Ga2 Se4 Zn1 in #227 / PBEsol+D3(BJ) / electron effective mass m* 0.04 mₑ
Be4 Cs1 Sb3 in #123, on the lattice of CsBe4As3 / PBEsol+D3(BJ) / density of states within about 0.2 eV of the Fermi energy 0.091 states/eV per atom
Ca2 Mo1 O6 Ru1 in #12 / HSE03 / calculated bandgap 0.00 eV
Cl6 Gd1 In1 in #15 / MACE-MPA-0+D3(BJ) (machine-learned potential) / softest optical mode frequency at q = 0 (negative if unstable) 26.78 cm-1
C2 Cs1 Ni1 Rb1 in #187 / HISS+SOC / calculated direct gap E_g,dir 1.878 eV / modulus of rigidity (Hill average) 12.53 GPa / E_VRH 33.30 GPa / ν (Hill average) 0.328
B3 Ba5 F1 O9 in #8 / DFT-PBEsol / hole effective mass m_h* harmonically averaged over directions 3.145 mₑ
Ca1 Ga1 Pb1 Pt2 in #129, -1.6% biaxial strain in the (001) plane / DFT-PBEsol / calculated bandgap 0.00 eV
Ca2 Cu1 P2 Pd1 in #187, -1% biaxial strain in the (0001) plane / DFT-PBEsol / density of states within about 0.2 eV of the Fermi energy 0.208 states/eV per atom / energy difference ΔE with respect to the unstrained lattice 3.181 meV per atom / ⟨σ_∥⟩ (tension positive) -2.683 GPa
As3 Hg4 P5 in #1 / PET-OMat-S+D3(BJ) (machine-learned potential) / atomic volume 24.6 Å³/atom
Al2 Ga2 S5 Se1 in #5 / DFT-PBEsol / transverse sound velocity v_t of the polycrystalline aggregate 3.205 km s⁻¹ / Debye temperature derived from elastic moduli 406.8 K
Al5 Ir4 Pt1 in #83 / DFT (LDA) (remark: doubtful: it includes the strain energy of another functional's geometry) / E_form -0.94 eV per atom
1T-SnSe2 in #164, +1.5% biaxial strain in the (10-10) plane, other dimensions held / LDA (VWN) / calculated direct gap E_g,dir 1.057 eV [measured: unstrained SnSe2 (CdI2 type (C6), P-3m1): smallest direct gap = 1.62 eV (direct transition, optical absorption)]
Al1 Ga1 N2 in #156, -1.2% uniaxial strain along [0001] / GW (G₀W₀@PBE) / calculated bandgap 4.40 eV
Al1 C4 Cs2 Ga1 O12 in #2, -1% uniaxial strain along [100] / mBJ / median photon energy hν for optical transitions 15.42 eV
C6H11NO5 in #1, at 4 GPa / MS2 / calculated direct gap E_g,dir 5.273 eV
Co2 Sn1 Ti1 in #123, +0.5% biaxial strain in the (001) plane / DFT (LDA) / density of states within about 0.2 eV of the Fermi energy 0.925 states/eV per atom / Fermi velocity averaged over the Fermi surface 1.878 10⁵ m/s / spin polarisation near the Fermi level -20.63 % / largest local magnetic moment (spin contribution) 0.641 μ_B [measured: unstrained Co2 Sn1 Ti1 (Fm-3m): ordered moment = 1.03 μB (for Co, Moment per Co)]
Br2 I2 Rb2 Sn1 in #139, on the lattice of Rb2GeBr2I2 / PET-OMAD-S (machine-learned potential) / modulus of rigidity (Hill average) 5.58 GPa / E_VRH 15.55 GPa / elastic constant C11 63.75 GPa / elastic constant C12 10.60 GPa / elastic constant C13 9.43 GPa / elastic constant C33 38.16 GPa
Ti4Si2SnPb in P2/m / MS0 / calculated bandgap 0.00 eV
Cu4 Sn2 Sr1 in #140, +2.4% biaxial strain in the (001) plane / HSE12s / atomic volume 19.8 Å³/atom
C2 Si1 Ti3 V1 in #63 / DFT-PBEsol / softest optical mode frequency at q = 0 (negative if unstable) 139.6 cm-1
Ag1 Au1 In2 Pd2 in #156, +3% biaxial strain in the (0001) plane, other dimensions held / TM / density of states within about 0.2 eV of the Fermi energy 0.399 states/eV per atom
C1 Nb2 in #164, +0.75% biaxial strain in the (10-10) plane / DFT-HSE06 / atomic volume 14.0 Å³/atom
IrCu6 in C2/m / DFT-PBEsol / average of the 12 shortest interatomic distances from the Ir site 2.585 Å
Au4 Hf1 Sc1 Si2 in #38, -2.4% biaxial strain in the (001) plane / DFT-HSE06 / density of states within about 0.2 eV of the Fermi energy 0.202 states/eV per atom / energy difference ΔE with respect to the unstrained lattice 16.90 meV per atom / ⟨σ_∥⟩ (tension positive) -6.683 GPa
Co6 In1 Sb1 in #123 / DFT-HSE06 (remark: doubtful: it includes the strain energy of another functional's geometry) / E_form -0.11 eV per atom
Cd1 Hg1 Te4 Zn2 in #8, -0.5% biaxial strain in the (001) plane / DFT-PBEsol / atomic volume 31.0 Å³/atom
Hf3ZrO8 in P-42m / SevenNet-0 (machine-learned potential) / atomic volume 11.4 Å³/atom
Cl4 H2 Sn2 in #14 / DFT-r2SCAN (remark: doubtful) / hole effective mass m_h* harmonically averaged over directions 2.432 mₑ
C2 Mo1 N4 Ru1 Ta4 in #8, +0.5% biaxial strain in the (001) plane / DFT-PBEsol / atomic volume 11.3 Å³/atom
Co2 Ni1 O6 Ti1 in #146 / PET-OMat-S (machine-learned potential) / softest optical mode frequency at q = 0 (negative if unstable) 209.8 cm-1
Cd1 Hg1 Se2 in #74 / r2SCAN+SOC (remark: doubtful: it includes the strain energy of another functional's geometry) / relative energy vs. P4/mmm ordering -2.867 meV per atom
Rb2TlBr3 in Immm / PET-OMat-S (machine-learned potential) / modulus of rigidity (Hill average) 6.36 GPa / E_VRH 16.38 GPa / ν (Hill average) 0.288 / speed of sound (longitudinal, polycrystalline) 2.287 km s⁻¹ / transverse sound velocity v_t of the polycrystalline aggregate 1.248 km s⁻¹ / Debye temperature derived from elastic moduli 119.5 K